According to GGA-PBEsol, the Ca-Au-Bi compound CaAuBi [P6_3mc] has a volume per atom of 25.5 Å^3/atom. In the lab, CaAuBi (F-43m) shows a volume of 26.80 Å³/atom (diffraction). According to SevenNet-l3i5 (machine-learned potential), the Mg-Y-Al compound Mg2Y3Al [P-3m1] has a volume per atom of 25.9 Å^3/atom. According to GGA-PBEsol, Mo4IrRhCo2 [P4/nmm] (2 + 2 superlattice) has a volume per atom of 13.5 Å^3/atom. At the PET-OMat-S (machine-learned potential) level, MgPd3 [Pmmn] shows a volume per atom of 15.7 Å^3/atom. At the r²SCAN level, the La-Au-Sn compound LaAu2Sn2 [P4/nmm] shows a volume per atom of 24.5 Å^3/atom. According to PET-OMAD-S (machine-learned potential), the Nb-V-Pd compound Nb5V5Pd2 [Pmma] (2 + 2 superlattice) has a volume per atom of 15.2 Å^3/atom. According to r²SCAN, NbCo4Cu [F-43m] has a volume per atom of 12.1 Å^3/atom. At the r²SCAN level, L10 FeNi shows a volume per atom of 11.2 Å^3/atom. As measured, it has a volume of 11.49 Å³/atom (diffraction). According to r²SCAN, ordered Mo1.5W1.5Si [R-3] (2 + 2 superlattice) has a volume per atom of 14.7 Å^3/atom. At the rev-vdW-DF2 level, Sn2Zr2S5Se2Te [P3m1] (4 + 4 superlattice) shows a volume per atom of 24.6 Å^3/atom. According to GGA-PBEsol, Zn2CrWN4 [P3m1] (2 + 2 superlattice) has a volume per atom of 9.9 Å^3/atom. According to r²SCAN, the Ta-Pd compound TaPd3 [Pmmn] has a volume per atom of 15.3 Å^3/atom. Experimentally, TaPd3 (I4/mmm) has a volume of 15.01 Å³/atom (diffraction). At the GGA-PBEsol level, the ruthenium silicide Ru2Si [Pnma] shows a volume per atom of 12.9 Å^3/atom. According to optPBE-vdW, the Au-Al-Zn compound AuAlZn [P4/nmm] (1 + 1 superlattice) has a volume per atom of 19.0 Å^3/atom. At the MACE-MPA-0 (machine-learned potential) level, the Pd-Al-Sn compound Pd2AlSn [P2_1/c] (2 + 2 superlattice) shows a volume per atom of 17.8 Å^3/atom. At the r²SCAN level, CsRbCd2Sb2 [P4mm] shows a volume per atom of 36.1 Å^3/atom.